Calculations on the point defect Zr(Ti) (site 1 of 3) in HfTi5N5 (hafnium titanium nitride) (No. 12) (dopant: Zr, 20%) with r2SCAN yield a lattice parameter a of 9.835 Å, a b lattice parameter of 4.280 Å, a lattice constant c of 6.194 Å, a mean dopant–neighbour distance over the 4 closest atoms of 2.242 Å and a volume change per atom of 4.351 %.
With r2SCAN, we obtain for the point defect Br(S) in SnSSe (No. 216) (site fraction 1/16) a lattice parameter a of 10.71 Å, a mean dopant–neighbour distance over the 3 closest atoms of 2.912 Å and a volume change per atom of 0.347 %.
Calculations on the point defect Ga(Sn) in AuIn3SnSb (gold indium tin antimonide) (No. 25) (site fraction 1/4) with r2SCAN yield a lattice parameter a of 4.630 Å, a b lattice parameter of 5.060 Å, a lattice constant c of 6.915 Å, a mean dopant–neighbour distance over the 8 closest atoms of 2.932 Å and a volume change per atom of -2.525 %.
Calculations on Nb7Rh6 (R-3m) with r2SCAN yield a lattice parameter a of 5.233 Å, a lattice constant c of 26.52 Å, a density of 10.04 g/cc, a mean nearest-neighbour distance of 2.627 Å and a shortest interatomic contact of 2.553 Å.
With PBEsol, we obtain for Nb substituting for U in U3As4 (I-43d) (1 in 12) a lattice parameter a of 8.316 Å, a mean dopant–neighbour distance over the 8 closest atoms of 2.782 Å and a volume change per atom of -1.780 %.
With r2SCAN, we obtain for the point defect Al(Ga) in Ga2S2Se (No. 109) (site fraction 1/12) a lattice parameter a of 6.901 Å, a lattice constant c of 10.47 Å, a mean dopant–neighbour distance over the 4 closest atoms of 2.308 Å and a volume change per atom of -0.155 %.
With r2SCAN, we obtain for the point defect S(C) (6-fold site) in Al6C3N2 (No. 166) (site fraction 1/12) a lattice parameter a of 3.292 Å, a lattice constant c of 40.63 Å, a mean dopant–neighbour distance over the 6 closest atoms of 2.492 Å and a volume change per atom of 3.143 %.
Calculations on the Sc-Ir-Ag-Al compound Sc2IrAgAl4 (No. 6) with r2SCAN yield a lattice parameter a of 4.196 Å, a b lattice parameter of 6.807 Å, a lattice constant c of 5.337 Å, a density of 5.897 g/cc, a mean nearest-neighbour distance of 2.602 Å and a mean Ag–neighbor distance (9 nearest neighbors) of 2.708 Å.
Calculations on Sc substituting for W (site 1 of 2) in NbW2MoTe8 (P3m1) (1 in 6) with r2SCAN+rVV10 yield a lattice parameter a of 3.617 Å, a lattice constant c of 28.06 Å, a mean dopant–neighbour distance over the 6 closest atoms of 2.851 Å and a volume change per atom of 1.550 %.
With r2SCAN, we obtain for the Sc-Pd-Pb compound ScPd2Pb (No. 225) a lattice parameter a of 6.647 Å, a density of 10.51 g/cc, a mean nearest-neighbour distance of 2.878 Å and a shortest interatomic contact of 2.878 Å. In experiments on ScPd2Pb (Fm-3m), a = 6.63 Å (powder X-ray diffraction).
With r2SCAN, we obtain for the Ru-Ir compound RuIr3 (No. 139) a lattice parameter a of 3.826 Å and a lattice constant c of 7.657 Å.
Calculations on the point defect Ag(Au) in Au-Al compound AuAl (No. 62) (dopant: Ag, 12.5%) with r2SCAN (remark: doubtful: the cells may differ in a second way, such as a distortion that only some of them made, so their differences needn't come from the stated change) yield a lattice parameter a of 6.398 Å, a b lattice parameter of 3.357 Å, a lattice constant c of 6.384 Å, a mean dopant–neighbour distance over the 10 closest atoms of 2.836 Å and a volume change per atom of -0.730 %.